## cubic Ti2NbAl in Fm-3m, #225
r²SCAN results
density: 5.35 g/cm³
energy above competing phases: 54 meV/atom
cohesive energy: 5.09 eV/atom
states at Fermi level: 0.84 per eV per atom

## monoclinic SrCoScO5 in C2/c, #15
r²SCAN+U results
largest atomic moment: 2.95 μB
magnetisation: 0.41 T
lead of parallel spins over the best other order: 8 meV per magnetic atom

## tetragonal ordered BaHf0.5Zr0.5O3 in P4/mmm, #123
r²SCAN results
volume: 14.7 Å³ per atom

## monoclinic AcPaO4 in C2/c, #15, spin-unpolarized
r²SCAN results
formation energy: -3.89 eV per atom

## orthorhombic Sn2IF3 in Cmcm, #63
r²SCAN results
volume: 23.1 Å³ per atom
measured: volume 22.97 Å³/atom (diffraction)

## RbCaF3 in Pm-3m
r²SCAN0 results
theoretical least direct gap: 10.12 eV
density: 3.47 g/cm³
energy above competing phases: -7 meV/atom
measured: band gap 10.9 eV, density 3.429 g/cm³ (cubic perovskite, 298 K, X-ray density)

## trigonal BaSr2Bi2 in P-3m1, #164
r²SCAN+rVV10 results
density: 5.54 g/cm³
energy above competing phases: 6 meV/atom
cohesive energy: 3.37 eV/atom

## trigonal CaEuH2Se in P3m1, #156
r²SCAN+rVV10 results
volume: 19.3 Å³ per atom